Compound & Space group & Case & Theory & Remark & Result & observed \\
\hline
ZnCd3Te4 & Pmm2 & - & DFT-HSE06 & - & calculated minimum direct band gap 1.638 eV & - \\
cubic InP & F-43m, No. 216 & - & vdW-DF-cx & - & volume 26.2 Å³ per atom & volume 25.03 Å³/atom (diffraction) \\
Ta2CoIr3 & R-3m & - & DFT-r2SCAN & - & formation energy -0.27 eV/atom & - \\
FrRb₂Ag₃P₂ & R-3m, No. 166 & - & DFT-r2SCAN & without LO-TO splitting & ω_max(Γ) 302 cm⁻¹ & - \\
Hf2GeN4 & I-42d & +2.4% uniaxial strain along [001] & DFT-r2SCAN & - & lowest zone-center optical phonon frequency (negative if imaginary) 78.07 cm⁻¹; relative permittivity εr (electronic contribution, averaged over directions) 6.810; directionally averaged long-wavelength refractive index 2.610; optical anisotropy Δn (ne − no) 0.117 & - \\
ZrGe & Cmcm & - & OFR2 & - & density of states N(E) averaged over approximately EF ± 0.2 eV 0.355 states/eV per atom; Fermi velocity averaged over the Fermi surface 3.885 10⁵ m/s; energy relative to the Fm-3m phase -10.40 meV atom⁻¹ & - \\
Mn₃Co₄Ge₂ & P-3m1, No. 164 & - & DFT-r2SCAN & - & polycrystalline transverse sound velocity 3.113 km/s; Debye temperature from elastic constants 449.9 K & - \\
Ba4N2HI & R-3m & on the lattice of Ba4N2HBr & DFT-PBEsol & doubtful & relative permittivity εr (electronic contribution, averaged over directions) 6.922; directionally averaged long-wavelength refractive index 2.631 & - \\
K3TaTe4 & I-43m & - & SCAN+rVV10 & - & calculated minimum direct band gap 1.429 eV & - \\
NaLiO2 & P-6m2 & - & BEEF-vdW & - & volume 11.5 Å³ per atom & - \\
Ta₂VN₃ & Amm2, No. 38 & - & optB86b-vdW & - & calculated Eg 0.00 eV & - \\
TiTaGaC & P-3m1, No. 164 & (0001) in-plane biaxial strain of +1.5% & DFT-r2SCAN & - & out-of-plane strain normal to (0001) -1.001 % & - \\
ZnZrF₆ & R-3, No. 148 & uniaxial ε_[0001] = +1.6%, ε⊥ = 0 & DFT-r2SCAN & - & calculated Eg 6.69 eV & - \\
Li₂BaHfO₄ & I-42m, No. 121 & - & DFT-r2SCAN & - & harmonic average of the effective mass of holes over crystal directions 1.448 mₑ & - \\
KNaO₆At₂ & R3, No. 146 & - & DFT-r2SCAN & - & formation energy -1.03 eV/atom & - \\
MgGaAlS₃Te & P1, No. 1 & - & DFT-HSE06 & - & density ρ 3.292 g/cc; mean NN distance 2.344 angstrom; lattice parameter a 5.633 angstrom; lattice parameter b 5.855 angstrom; cell length c 6.471 angstrom; avg. distance from S to its 3 NNs 2.349 angstrom & - \\